| Formula | Space group | System | Theory | Volume [A^3/atom] | lab value |
|---|---|---|---|---|---|
| As1 Cu1 Sb1 | P2₁3 | 1 GPa | MS1 | 19 | - |
| Ge1 N1 Sc3 | Pm3̄m | - | HSE12 | 16 | - |
| Ge4 Si3 | C2/m | 4 GPa | DFT (PBEsol) | 21 | - |
| Ba1 Pd1 S2 | Cmcm | (001) biaxial strain, ε = -1% | HSE06 hybrid DFT | 25 | - |
| P4 S1 Sc5 | I4/mmm | 3 GPa | HSE06 hybrid DFT | 18 | - |
| Mg2SiO4 | P-3m1 | -2.4% biaxial strain in the (0001) plane | rMS-RPBEl | 10 | unstrained Mg2SiO4 (Pnma): volume = 10.31 Å³/atom (77 K, diffraction) |
| Ge7Si | P-4m2 | -1% uniaxial strain along [100] | PET-OMAD-S (machine-learned potential) | 22 | - |
| Lu2 N1 | P6₃mc | - | DFT (PBEsol) | 18 | - |